Computed values

| compound | symmetry | system | method | remark | result | experiment |
|---|---|---|---|---|---|---|
| Li2AgSb | Amm2, No. 38 | - | LDA | - | density of states within about 0.2 eV of the Fermi energy 0.344 states/eV per atom; Fermi velocity averaged over the Fermi surface 3.663 10⁵ m/s | - |
| W2AuAl | I4/mmm, No. 139 | - | GGA-PBEsol | - | E_form 0.15 eV/atom | - |
| Y5ScNi2Zn4 | C2/m, No. 12 | - | r²SCAN | - | density of states within about 0.4 eV of the Fermi energy 0.637 states/eV per atom | - |
| RhSn2 | I4/mcm, No. 140 | +2% biaxial strain in the (110) plane | HSE12s | - | density of states within about 0.2 eV of the Fermi energy 0.270 states/eV per atom | - |
| marcasite-type nickel diarsenide | - | +0.75% biaxial strain in the (001) plane | PET-OMat-S (machine-learned potential) | - | strain energy per atom 0.906 meV atom⁻¹; direction-averaged in-plane stress σ_ip (positive for tension) 1.139 GPa | - |
| VNi2Te6 | C2/m | at 1.5 GPa | PBEsol+DMFT | - | largest lasting magnetic moment of any d shell in the paramagnetic regime 1.982 μB; highest instantaneous on-site magnetic moment of the d electrons 2.524 μB | - |
| Cs4CdSc2Cl12 | R-3m, No. 166 | +1.12% shear strain between [11-20] and [1-100] | HSE | - | average nearest-neighbor distance 2.744 angstrom; shortest Cs–neighbor distance in the first coordination shell 3.552 angstrom; longest Cs bond length in the first coordination shell 3.977 angstrom | - |
| δ-manganese(III) oxide | - | - | r²SCAN | - | highest spin magnetic moment among all atomic sites 4.406 μB | Mn2O3 (Pbca): ordered moment 3.1 μB (for Mn, 2 K, neutron powder diffraction) |
| TiTaCo5Pt | Pmm2, No. 25 | - | BLYP | - | E_form -0.34 eV/atom | - |
| W5MoN6 | P3m1, No. 156 | -1% biaxial strain in the (0001) plane | WC | - | calculated bandgap 0.00 eV | - |
| Y4ZrN5 | I4/m, No. 87 | - | PET-OMAD-S (machine-learned potential) | - | lowest zone-centre optic mode frequency (negative when imaginary) 134.3 cm⁻¹ | - |
| Sn7S5SeTe | R3m, No. 160 | - | MACE-MPA-0 (machine-learned potential) | without LO-TO splitting | highest-frequency Γ mode without LO–TO splitting 225 cm⁻¹ | - |
| VPt5 | P4/mmm, No. 123 | - | GGA-PBEsol | - | E_form -0.27 eV/atom | - |
| Ti3HfC4 | Cmmm, No. 65 | -3% biaxial strain in the (001) plane | r²SCAN | doubtful | strain energy per atom 37.08 meV atom⁻¹ | - |
| Os2Co3Ge | P-3m1, No. 164 | - | BEEF-vdW | doubtful | E_form 0.22 eV/atom | - |
| NaLiRaSnSe4 | I-4, No. 82 | - | M06-2X | doubtful: the result may have an error that comes from the set-up or the analysis | optical transition energy (median) 9.180 eV | - |
| LaAu2 | Cmmm, No. 65 | - | BEEF-vdW | - | E_form -0.81 eV/atom | - |
| Sn3CdS2Se2 | R-3m, No. 166 | - | MACE-MPA-0 (machine-learned potential) | - | c44 26.75 GPa; isotropic Poisson ratio (VRH) 0.363; longitudinal sound velocity v_l (polycrystalline) 3.706 km s⁻¹; aggregate shear-wave velocity V_S 1.718 km s⁻¹; elastic Debye temperature θ_D 196.6 K | - |
| LiMgPdSn | P-42m, No. 111 | - | PET-OMat-S (machine-learned potential) | - | isotropic shear modulus μ (Hill approximation) 29.93 GPa; Young's modulus (Voigt–Reuss–Hill average) 78.18 GPa; highest zone-center phonon frequency of the computed cell 376.7 cm⁻¹; energy relative to the F-43m ordering 46.11 meV atom⁻¹; isotropic Poisson ratio (VRH) 0.306 | - |
| Au2CdGeSe3Te | Cm | - | LDA | - | density of states within about 0.2 eV of the Fermi energy 0.060 states/eV per atom | - |
| Si2CN4 | Aea2, No. 41 | +1% uniaxial strain along [010], other dimensions held | HSE | - | calculated bandgap 5.77 eV | - |
| Au3Ge | I4/mmm, No. 139 | - | LDA | - | average volume per atom 17.0 Å^3/atom | - |
| orthorhombic barium indate | - | - | PBEsol+D3 | doubtful: it includes the strain energy of another functional's geometry | E_form -2.25 eV/atom | - |
| Al3As2Sb | Immm | - | r2SCAN+SOC | - | calculated bandgap 0.00 eV | - |
| scheelite-type SrZnF4 | - | +1.5% biaxial strain in the (100) plane | GGA-PBEsol | - | optical transition energy (median) 12.82 eV; strain energy per atom 1.000 meV atom⁻¹; direction-averaged in-plane stress σ_ip (positive for tension) 1.098 GPa | - |
| Ni6ZnCd | P-6m2, No. 187 | - | v2-sregTM | - | density of states within about 0.2 eV of the Fermi energy 0.928 states/eV per atom; spin polarization P close to the Fermi level -58.46 %; highest spin magnetic moment among all atomic sites 0.476 μB | - |
| ScAs (scandium arsenide) | P63/mmc, No. 194 | - | PET-OMat-S (machine-learned potential) | - | compression modulus 82 GPa | - |
| MgScAlTe4 | I-4, No. 82 | +1% uniaxial strain along [110] | GGA-PBEsol | - | conduction-band effective mass 0.51 mₑ | - |
| ZrRhAl5 | P4/mmm, No. 123 | -0.8% biaxial strain in the (100) plane | SCAN | - | density of states within about 0.2 eV of the Fermi energy 0.308 states/eV per atom | - |
| Zr4Ti2VBi | Amm2, No. 38 | - | HSE12s | - | calculated bandgap 0.00 eV | - |
| hexagonal diamond Si | P63/mmc | - | MS0 | - | hole conductivity effective mass (directional harmonic mean) 0.310 mₑ | Si (phase not stated): hole mass 0.16 m_e (smallest effective mass) |
| Cu3Ag | I4/mmm, No. 139 | - | PET-MAD-S 1.6 (machine-learned potential) | - | average volume per atom 13.0 Å^3/atom | - |